| Formula | Symmetry | Case | experiment | Theory | Remark | Result |
|---|---|---|---|---|---|---|
| HgMn2Sn | #47 | +4.5% isotropic strain within the (100) plane | - | DFT (PBEsol) | - | magnetic moment per atom 0.0 Bohr magnetons per atom |
| orthorhombic magnesium germanium nitride | - | -3% isotropic strain within the (001) plane | - | PBE+D3(BJ) | - | atomic volume 12 Å³ per atom |
| Al7P3As2Sb2 | R3m | -4.5% biaxial strain in the (0001) plane | - | DFT (r2SCAN) | - | strain energy 52.50 meV/atom; mean in-plane stress (negative in compression) -8.040 GPa |
| ordered AsSeBr0.25Cl0.25I0.5 | - | two-dimensional crystal, uniaxially strained by +1.5% along a shortest lattice vector | - | DFT (PBE) | doubtful: the k-points may have missed a band edge, or a crossing of bands | electron affinity χ 4.1 eV |
| K4Ag2AsBi | Amm2 | - | - | DFT (PBEsol) | doubtful | average high-frequency dielectric constant 7.853; zero-frequency electronic refractive index (directional average) 2.802 |
| ordered MoS0.25Se1.75 | #6 | +3% isotropic strain within the (001) plane | - | DFT (LDA) | - | average electron effective mass 0.65 m_e |
| PbSi2C2Sn | P3m1 | - | - | rev-vdW-DF2 | - | electronic density of states near the Fermi level (within about 0.2 eV) 0.303 states/eV per atom |
| ordered CuGa0.5In0.5O2 | #164 | - | - | GW (G0W0@PBE) | - | calculated min. direct gap 2.274 eV |
| Al3CoRu2 | #47 | - | - | PET-OMat-S (machine-learned potential) | - | ΔEf -0.6 eV per atom |
| Ba2Cd2BiAsF2 | P4mm | +1% biaxial strain in the (001) plane | - | DFT (PBE) | - | calculated energy gap 0.4 eV |
| beta-tin | - | +1% isotropic strain within the (001) plane | unstrained Sn (I41/amd): band gap 0 eV (a metal, no gap) | PW91 | - | calculated energy gap 0.0 eV |
| iron selenide (FeSe) | - | two-dimensional crystal, uniaxially strained by -2% along a shortest lattice vector | - | DFT (PBE) | doubtful | workfunction 4.3 eV |